Computed values

crystal & space group & case & measured & theory & remark & result \\
\hline
Mg1 O2 Zn1 & Cmmm, orthorhombic & neutral Va$_\text{Mg}$, 32-atom cell & - & PBE & - & avg. 1NN radial relaxation around the defect (+ outward, − inward) 0.233 Å; greatest distance moved by any host atom 0.301 Å \\
Ca2 O6 Ti1 Zr1 & Fm$\bar{3}$m, cubic & - & - & PBEsol & - & formation energy per atom -3.22 eV/atom \\
B2 YCu & - & - & - & PET-MAD-S 1.6 (machine-learned potential) & - & volume 20.8 Å^3/atom \\
niobium hemicarbide (Nb$_{2}$C) & P$\bar{3}$m1, trigonal & N$_\text{C}$, 1 in 9 & - & PBEsol & doubtful: it includes the strain energy of another functional's geometry & ΔE$_{sub}$ -1.52 eV \\
Li2 Sc1 Ta1 & Pmm2, orthorhombic & - & - & PBE & - & compression modulus 52 GPa \\
Ni1 Si1 V1 & F$\bar{4}$3m, cubic & - & - & r2SCAN & - & magnetic moment per atom 0.33 Bohr magnetons per atom \\
As2 Ga3 Sb1(010) surface & Imm2, orthorhombic & 12.3 Å film & - & PBEsol & - & theoretical electronic band gap 0.54 eV \\
C4 Mo1 Ta1 V2 & C2/m, monoclinic & - & - & vdW-DF-cx & doubtful: it includes the strain energy of another functional's geometry & formation energy per atom -0.47 eV/atom \\
WMoN2 & Pmm2 & Nb substituting for W, 1 in 8 & - & optB88-vdW & - & density of states within about 0.4 eV of the Fermi energy 0.530 states/eV per atom \\
Al1 N2 Sc1 & P4/mmm, tetragonal & - & - & PBEsol & - & formation energy per atom -1.56 eV/atom \\
W3MoO12 & P4 & neutral H interstitial, 32-atom cell, from the pure elements & - & PBEsol & - & formation energy 2.30 eV \\
gold (Au) & - & (001) slab, 12.4 Å film & - & rSCAN & - & density of states within about 0.2 eV of the Fermi energy 0.251 states/eV per atom \\
CsCl-type VMn(110) surface & - & 10.2 Å film & - & PBEsol & doubtful & work function Φ 4.80 eV \\
α-cobalt metal & P6$_{3}$/mmc, hexagonal & - & saturation moment per atom = 1.715 μB (hcp, 0 K) & LDA (VWN) & - & magnetic moment per atom 1.54 Bohr magnetons per atom \\
Hg6 S1 Se2 Te3 & P3m1, trigonal & neutral Hg$_\text{Se}$ (site 2 of 2), 36-atom cell, from the pure elements & - & r2SCAN & - & formation energy 1.70 eV \\
2H-MoSSe & - & under +1.5% of biaxial strain in the (0001) plane & MoSSe (Janus 1H monolayer, P3m1): optical gap = 1.75 eV (monolayer, 77 K, photoluminescence) & LDA & - & theoretical max. energy gap near E$_{F}$ 0.568 eV; theoretical energy gap between occupied and unoccupied states 0.568 eV \\